DFT results

| compound | symmetry | system | method | remark | result | experimental value |
|---|---|---|---|---|---|---|
| KCuMnF6 | P-42_1m, No. 113 | - | DFT (PBE) | - | mass density 3.28 g/cm3; decomposition energy ΔE_d (compound minus competing phases) 25 meV atom⁻¹; cohesive energy of the solid 3.95 eV/atom; DOS at E_F 0.18 per eV per atom | - |
| Cr2GeAsO8 | Imm2, No. 44 | - | r2SCAN meta-GGA | - | calculated E_g^dir 0.44 eV | - |
| Mn(BF4)F | I-4, No. 82 | - | r2SCAN+U | - | mass density 3.16 g/cm3 | - |
| KNa5O3 | P3m1, No. 156 | - | the Wannier-Mott model (on r2SCAN's masses and permittivity) | - | Wannier–Mott exciton Rydberg energy Ry* 0.556 eV; effective Bohr radius of the Mott-Wannier exciton 4.4 Å | - |
| MnFeF5 | C2, No. 5 | transition: Curie | r2SCAN+U fit to orders, Monte Carlo | - | T_C (energy-mapping method) 288 K | - |
| PrOs2 | Fd-3m, No. 227 | - | DFT (PBE) | - | average volume per atom 19.3 A^3/atom | volume = 18.75 Å³/atom (diffraction) |
| RbKCoO3 | P2_1/m, No. 11 | - | r2SCAN+U | - | calculated energy gap 1.84 eV | - |
| LiEuSb | P6_3/mmc, No. 194 | - | r2SCAN meta-GGA | - | shear modulus 25.2 GPa; elastic modulus (E) 61 GPa | - |
| GdRuPH | P4/nmm, No. 129 | - | r2SCAN meta-GGA | - | maximum magnetic moment on an individual atom 6.91 μ_B; magnetization 1.43 T; abs((N_↑ − N_↓)/(N_↑ + N_↓)) at E_F 13 %; energy by which FM order is favored over the best competing order 8 meV per magnetic atom | - |
| GaOF | P4_12_12, No. 92 | - | r2SCAN meta-GGA | - | magnetization M 0.00 μB/atom | - |
| Ag4(AsO4)Cl | P2_1, No. 4 | - | r2SCAN with spin-orbit coupling | - | r2SCAN spin splitting at the valence band maximum 59 meV; α_R (VBM, r2SCAN) 0.47 eV Å; r2SCAN share of the spin texture along one axis near the VBM 100 %; r2SCAN overall share of valence-band-edge spins along a single axis 95 %; r2SCAN spin splitting at the conduction band minimum 0.000 meV | - |
| Ca2ScInSe4 | Cmmm, No. 65 | - | r2SCAN+rVV10 | - | magnetization M 0.00 μB/atom | - |
| Mn2O(SO4) | I41/amd | - | r2SCAN+U | - | decomposition energy ΔE_d (compound minus competing phases) 56 meV atom⁻¹ | - |
| Cd2Mn5Fe2S10 | P1 | - | r2SCAN+rVV10 | - | ΔE_f -0.86 eV/atom | - |
| MgS | Pm-3n | - | r2SCANh | - | average volume per atom 27.8 A^3/atom | MgS (Fm-3m): volume = 17.61 Å³/atom (diffraction) |
| BaSrCaWO6 | Cm, No. 8 | - | r2SCAN meta-GGA | - | average volume per atom 14.4 A^3/atom | - |
| Zr2BeB3 | P-6m2, No. 187 | - | r2SCAN meta-GGA | - | magnetization M 0.00 μB/atom | - |
| VO(OH) | Pna21 | - | r2SCAN+rVV10 | - | average volume per atom 8.1 A^3/atom | - |
| LiSbSe2 | P-3m1, No. 164 | - | HSEsol | - | magnetization M 0.00 μB/atom | - |
| Co3Mn7O16 | Pm, No. 6 | - | r2SCAN+U | - | mass density 5.10 g/cm3; decomposition energy ΔE_d (compound minus competing phases) 14 meV atom⁻¹ | - |
| K2CuP | Cmcm, No. 63 | - | r2SCAN meta-GGA | - | high-frequency dielectric constant ε_∞ (r2SCAN) 5.67 | - |
| FeCrRh2O6 | R3 | start: r²SCAN | DFT (r2SCAN) | - | r²SCAN bandgap before the G₀W₀ correction 0.79 eV | - |
| Eu2(CO3)F2 | Fmm2 | - | r2SCAN meta-GGA | the magnetic order is undecided | maximum magnetic moment on an individual atom 6.74 μ_B; magnetization 1.48 T; energy by which FM order is favored over the best competing order 0.0 meV per magnetic atom | - |
| high-temperature clinopyroxene LiCrSi2O6 | - | - | r2SCAN meta-GGA | - | mass density 3.44 g/cm3; decomposition energy ΔE_d (compound minus competing phases) -4 meV atom⁻¹; cohesive energy of the solid 5.94 eV/atom | - |
| KMn4AsSe3 | Amm2, No. 38 | - | r2SCAN meta-GGA | - | ΔE_f -0.90 eV/atom | - |
| Th4Pa3Ru3 | P63mc | - | r2SCAN meta-GGA | - | mass density 12.51 g/cm3; decomposition energy ΔE_d (compound minus competing phases) 27 meV atom⁻¹; cohesive energy of the solid 6.55 eV/atom; DOS at E_F 1.16 per eV per atom | - |
| perovskite LaWN3 | - | - | HSE06 with spin-orbit coupling | - | difference between the direct and fundamental band gaps (HSE06+SOC) 0.25 eV; HSE06 energy gap without minus with spin-orbit interaction 0.12 eV | - |
| PtCd2Zn2 | Pn-3m, No. 224 | - | r2SCAN meta-GGA | - | ΔE_f -0.22 eV/atom | - |
| vaterite CaCO3 (Ama2 model) | - | - | r2SCAN meta-GGA | - | average volume per atom 12.2 A^3/atom | volume = 12.51 Å³/atom (293 K, diffraction) |
| LaMnPb | P4/nmm | - | r2SCAN meta-GGA | - | mass density 8.10 g/cm3; decomposition energy ΔE_d (compound minus competing phases) 74 meV atom⁻¹; cohesive energy of the solid 3.79 eV/atom; DOS at E_F 0.08 per eV per atom | - |
| TiPtAl | P6_3/mmc, No. 194 | - | r2SCAN meta-GGA | - | maximum magnetic moment on an individual atom 0.45 μ_B; magnetization 0.00 T; abs((N_↑ − N_↓)/(N_↑ + N_↓)) at E_F 0.0 %; energy by which FM order is favored over the best competing order -6 meV per magnetic atom | - |
| alpha-quartz GeO2 | - | - | HSE06 hybrid DFT | - | ΔE_f -1.68 eV/atom | formation enthalpy = -132.58 kcal/mol (hexagonal, 298 K, fluorine bomb calorimetry) |